DFT results

Calculations on LiO [P42/mnm] (at 3 GPa) with LDA yield a volume of 8.7 Å³ per atom. In the lab, LiO (P63/mmc) at ambient pressure shows a volume of 8.47 Å³/atom (diffraction).
Calculations on the Ni-Cu-In compound NiCuIn4 [P4/mmm, No. 123] (external pressure of 6 GPa) with TM yield a volume of 18.5 Å³ per atom.
Calculations on MgCdSTe [Pmm2, No. 25] with LDA yield a volume of 28.0 Å³ per atom.
Calculations on SiSn [P-6m2, No. 187] (external pressure of 2 GPa) with r²SCAN yield a volume of 26.3 Å³ per atom.
With TM, we obtain for the Ta-Ag-Cu compound TaAg2Cu3 [P4mm, No. 99] (external pressure of 4 GPa) a volume of 13.9 Å³ per atom.
Calculations on AlGeO3 [P-31m, No. 162] (external pressure of 5 GPa) with PET-MAD-S 1.6 (machine-learned potential) yield a volume of 11.3 Å³ per atom.
With PET-MAD-S 1.6 (machine-learned potential), we obtain for gallium aluminum arsenide (GaAl2As3) [P3m1, No. 156] (-2% (10-10) biaxial strain) a volume of 22.3 Å³ per atom.
Calculations on Pb4SeTe3 [R-3m] with r²SCAN yield a volume of 33.4 Å³ per atom.
With TM, we obtain for vanadium monosulfide [P-6m2, No. 187] a volume of 13.0 Å³ per atom. When VS (P63/mmc) is measured, the volume is 14.21 Å³/atom (diffraction).
Calculations on platinum manganese telluride (PtMnTe4) [P2/m, No. 10] with r²SCAN+rVV10 (remark: not the ground state) yield a volume of 25.8 Å³ per atom.
With PET-OMAD-S (machine-learned potential), we obtain for Y2Si3Ge [C222_1, No. 20] a volume of 19.3 Å³ per atom.
Calculations on SnAlNaTeSe3 [P1, No. 1] (external pressure of 4 GPa) with optB86b-vdW yield a volume of 25.8 Å³ per atom.